Calculated properties

Formula  Space group  Case  Functional  Result  observed
ZrWMoC2  R3m  -  PBE  density 10.12 g/cm³; mean distance to the nearest neighbour 2.162 Å; lattice constant a 3.181 Å; lattice constant c 22.19 Å; mean distance from the Zr site to its 3 nearest neighbours 2.265 Å  -
ZrWSb₂O₂  Cm, #8  -  PBE  density 6.827 g/cm³; mean distance to the nearest neighbour 2.239 Å; lattice constant a 19.55 Å; lattice constant b 3.723 Å; lattice constant c 7.900 Å; β of the conventional cell 111.3 °  -
Mg₅S₃SeTe  Imm2, #44  -  r2SCAN  density 2.792 g/cm³; mean distance to the nearest neighbour 2.517 Å; lattice constant a 4.177 Å; lattice constant b 4.178 Å; lattice constant c 28.91 Å; mean distance from the Mg site to its 4 nearest neighbours 2.544 Å  -
ordered ReS₁.₂₅Se₀.₇₅  P3m1, #156  -  PBE+D3(BJ)  density 8.975 g/cm³; mean distance to the nearest neighbour 2.441 Å; lattice constant a 3.150 Å; lattice constant c 24.58 Å; mean distance from the Re site to its 6 nearest neighbours 2.451 Å  -
cuprous chromite  C2/m, #12  -  PBE  density 5.551 g/cm³; mean distance to the nearest neighbour 1.894 Å; lattice constant a 5.081 Å; lattice constant b 3.009 Å; lattice constant c 6.000 Å; β of the conventional cell 105.8 °  -
NbTiSi2  P-6m2  -  PBE  density 5.236 g/cm³; mean distance to the nearest neighbour 2.679 Å; lattice constant a 2.941 Å; lattice constant c 8.339 Å; mean distance from the Nb site to its 6 nearest neighbours 2.707 Å  -
B31 nickel monosilicide  -  -  PBEsol  density 6.102 g/cm³; mean distance to the nearest neighbour 2.265 Å; lattice constant a 5.116 Å; lattice constant b 3.353 Å; lattice constant c 5.506 Å; shortest distance from Ni to another atom 2.265 Å  density = 5.93 g/cm³, a = 5.175, b = 3.332, c = 5.609 Å (diffraction, on the paper's own axes)
Sn₄S₃Se₄Te  P3m1, #156  -  r2SCAN+D3(BJ)  density 5.662 g/cm³; mean distance to the nearest neighbour 2.728 Å; lattice constant a 3.740 Å; lattice constant c 24.57 Å; mean distance from the Sn site to its 6 nearest neighbours 2.806 Å  -
ScB7N8  Imm2  -  PBE+D3(BJ)  density 2.561 g/cm³; mean distance to the nearest neighbour 1.497 Å; lattice constant a 2.606 Å; lattice constant b 24.79 Å; lattice constant c 4.673 Å; mean distance from the Sc site to its 3 nearest neighbours 1.745 Å  -
Mg₃Cd₃Sn₂O₈ (magnesium cadmium tin oxide)  Pmm2, #25  -  PBE  density 6.115 g/cm³; mean distance to the nearest neighbour 2.186 Å; lattice constant a 3.304 Å; lattice constant b 9.230 Å; lattice constant c 6.907 Å; mean distance from the Sn site to its 6 nearest neighbours 2.409 Å  -
Ta2TiRuO8  P2/m  -  PBE  density 7.695 g/cm³; mean distance to the nearest neighbour 1.982 Å; lattice constant a 4.734 Å; lattice constant b 3.044 Å; lattice constant c 9.567 Å; β of the conventional cell 90.50 °  -
Sc₂FeAlO₆ (scandium iron aluminum oxide)  Fm3̄m, #225  -  PBE  density 4.562 g/cm³; mean distance to the nearest neighbour 1.976 Å; lattice constant a 7.314 Å; mean distance from the Sc site to its 12 nearest neighbours 2.586 Å  -
CaTiO2Te  P4/mmm  -  PBE  density 4.488 g/cm³; mean distance to the nearest neighbour 2.344 Å; lattice constant a 4.035 Å; lattice constant c 5.625 Å; mean distance from the Te site to its 6 nearest neighbours 2.840 Å  -
CuAlCr₄S₈ (copper aluminum chromium sulfide)  F4̄3m, #216  biaxial ε_∥ = -1.5%, (001) plane  PBE  density 3.788 g/cm³; mean distance to the nearest neighbour 2.307 Å; shortest distance from S to its first shell of neighbours 2.284 Å; longest distance from S to its first shell of neighbours 2.458 Å; strain normal to the (001) plane 1.399 %  -
In₂ZrN₂S₂  P6̄m2, #187  -  PBE  density 5.382 g/cm³; mean distance to the nearest neighbour 2.427 Å; lattice constant a 3.586 Å; lattice constant c 11.44 Å; mean distance from the In site to its 6 nearest neighbours 2.577 Å  -
InGaAsSb  P3m1  -  PBE  density 5.305 g/cm³; mean distance to the nearest neighbour 2.595 Å; lattice constant a 4.373 Å; lattice constant c 7.206 Å; mean distance from the Ga site to its 4 nearest neighbours 2.641 Å  -